First-principles data

LiBaP (P-6m2); MACE-MPA-0 (machine-learned potential); mean atomic volume 26 Å³/atom
YScGaN3 (P3m1); PBE; mean atomic volume 12 Å³/atom
2H-aluminum phosphide, +2% biaxial strain in the (0001) plane; PBE; mean atomic volume 22 Å³/atom
TiNb4Ru5 (P4/mmm); PET-OMat-S (machine-learned potential); mean atomic volume 16 Å³/atom
B20 osmium monosilicide; MACE-MPA-0 (machine-learned potential); mean atomic volume 13 Å³/atom; vs observed: volume 13.22 Å³/atom (diffraction)
AgCuO (Cmme); PBEsol; mean atomic volume 15 Å³/atom
Sr2Hg4CdAl (R-3m); PBEsol; mean atomic volume 25 Å³/atom
Ag3PTe4 (I-42m); r2SCAN; mean atomic volume 31 Å³/atom
Zn2SnGeO6 (R3), +2.4% biaxial strain in the (0001) plane; LDA; mean atomic volume 11 Å³/atom
CdNi2GeO5 (P4/nmm); PBE+U; mean atomic volume 12 Å³/atom
cubic cadmium telluride, +1% uniaxial strain along [001]; LDA; mean atomic volume 33 Å³/atom; vs observed: unstrained CdTe (F-43m): volume 34.01 Å³/atom (diffraction)
Ti7CN6 (R-3m); PET-OMat-S (machine-learned potential); mean atomic volume 10 Å³/atom